Computed values

When the Pt-Ni-Cu compound Pt2NiCu3 in Cm, no. 8 ((001) biaxial strain, ε = -3%) is calculated with PBEsol, the mean atomic volume is 12.1 Å3/atom.

When LiPt (P-6m2) is measured, the volume is 13.62 Å³/atom (diffraction). When the Li-Pt compound LiPt in Pm-3m, no. 221 is calculated with AM05, the mean atomic volume is 12.3 Å3/atom.

When the Au-Pd-Zn compound AuPdZn2 in Fm-3m, no. 225 is calculated with PBE, the mean atomic volume is 15.3 Å3/atom.

We ran PBE on Li2ScTaS4 (lithium scandium tantalum sulfide) in P2/m, no. 10 and found that its mean atomic volume is 16.9 Å3/atom.

We ran MACE-MPA-0 (machine-learned potential) on spinel In2ZnO4 ((001) biaxial strain, ε = -1%) and found that its mean atomic volume is 13.1 Å3/atom.

When Ba2SbTaO6 in P4/mmm, no. 123 is calculated with r2SCAN, the mean atomic volume is 15.1 Å3/atom.

When ordered In0.5Ga0.5P in P3m1, no. 156 (uniaxial [1-100] strain of -1%) is calculated with GFN1-xTB (tight binding), the mean atomic volume is 24.1 Å3/atom.

In experiments on unstrained Rb4SnO4 (P-1), the volume is 22.45 Å³/atom (293 K, diffraction). We ran MACE-MPA-0 (machine-learned potential) on Rb4SnO4 in P-1 (+2% uniaxial strain along [100]) and found that its mean atomic volume is 24.0 Å3/atom.

When TiWS3Se in P3m1, no. 156 (at 3 GPa) is calculated with GFN1-xTB (tight binding), the mean atomic volume is 16.3 Å3/atom.

When Al2Tl2SSe3 in P3m1, no. 156 (uniaxial [1-100] strain of -2.4%) is calculated with PET-OMat-S+D3(BJ) (machine-learned potential), the mean atomic volume is 25.8 Å3/atom.

As measured, CoNbO4 (C2/m) has a volume of 11.76 Å³/atom (diffraction). We ran CHGNet 0.3.0 (machine-learned potential) on CoNbO4 (cobalt niobium oxide) in Cmmm, no. 65 and found that its mean atomic volume is 11.4 Å3/atom.

We ran r2SCAN on Zn2SSe in P3m1 and found that its mean atomic volume is 21.1 Å3/atom.